Calculated properties

Crystal & Symmetry & Case & Functional & Remark & Theoretical band gap [eV] & observed \\
\hline
LaYO₃ & P3̄m1 & - & vdW-DF3-opt2 & - & 3.95 & - \\
Hg2Zn2S3Te & P3m1 & - & r2SCANh & doubtful: the run may have ended in a false, metastable or unconverged electronic or spin state & 0.30 & - \\
ScInAlN₃ & P3m1 & +2% (0001) biaxial strain & GW (G0W0 from r2SCAN) & - & 2.99 & - \\
YZrPSe & R3m & - & HSE06 & - & 0.00 & - \\
ordered Mg₀.₅Hg₀.₅S & R3̄m & - & DD-RSH-CAM & - & 2.98 & - \\
IrAgCu6 & P4/mmm & - & PBEsol & - & 0.00 & - \\
BaSr₂As₂ & P3̄m1 & - & WC & - & 1.52 & - \\
LaGaTe2 & Pmc21 & - & HSE06 & - & 1.16 & - \\
ZrSn₃O₈ & Pmmm & - & PBE0 & - & 4.10 & - \\
Cs₂NiF₅ & P4/mmm & under uniaxial strain of -2.4% in the [001] direction & HSE06 & - & 3.62 & - \\
Cd5HgSSe5 & R3 & - & HSE06 & - & 1.31 & - \\
YAsSe₄ & P1̄ & at 0.5 GPa & DD-PBE0 & - & 1.31 & - \\
Hg₃Zn₃Se₄Te₂ & Cm & - & r2SCANh & - & 0.82 & - \\
Sc₂AlN₃ & Immm & at 10 GPa & LDA (VWN) & - & 0.29 & - \\
CaZr₂Ir₂ & I4/mmm & -1.5% (001) biaxial strain & HSE06 & - & 0.00 & - \\
NaScO2 & I-42d & - & PBEsol & - & 3.89 & - \\
SrSnS2 & Cm & - & r2SCAN & - & 0.70 & - \\
CaCd₂Sb₂ & P3̄m1 & at 2 GPa & vdW-DF-cx & - & 0.29 & - \\
GaAl₂N₃ & Cmc2₁ & - & WC & - & 3.32 & GaAl2N3 (alloy, P63mc): band gap = 4.87 eV (film, optical transmittance and reflectance) \\
CsCuS & Cmcm & ε = +2.4% along [010], all other strain components zero & PBEsol & - & 1.49 & - \\
NaCuHgSnSe₄ & I4̄ & +1.2% (110) biaxial strain & HSE06 & - & 0.90 & - \\
ordered In₀.₅Ga₀.₅P & Cm & - & HSE06 & - & 1.77 & In0.5Ga0.5P (phase not stated): band gap = 1.86 eV (lattice-matched to GaAs; varies with ordering) \\
CaPb₂SnTe₄ & P4/mmm & +1.2% (001) biaxial strain & LDA+SOC & doubtful: the gap is so narrow that the bands may be crossed or inverted & 0.03 & - \\
Hf₄C₂SbTe & P6̄m2 & - & HSE06 & - & 0.00 & - \\
dolomite-type SrMgC₂O₆ & - & -2% (0001) biaxial strain & HISS+SOC & - & 8.10 & - \\
Ti2PdNiZn2In2 & P-4m2 & on the lattice of Zr2PdNiZn2In2 & HSE06 & - & 0.00 & - \\
Ag2CuSiSSe3 & Cm & on the lattice of Ag2CdSiSSe3 & LDA & - & 0.00 & - \\
Cu₈Ga & I4/mmm & - & PBEsol & - & 0.00 & - \\
LaNbGe & P4/nmm & - & HSE06 & - & 0.00 & - \\
MgYAu₂Cd₂ & P3̄m1 & +1% (0001) biaxial strain & PBEsol & - & 0.00 & - \\
HfPd2Au & I4/mmm & - & HISS & - & 0.00 & - \\
SbSBr & P3m1 & on the lattice of InSBr & r2SCAN+D3(BJ) & - & 1.42 & unstrained SbSBr (Pnma): optical gap = 2.2 eV (approximate, light absorption) \\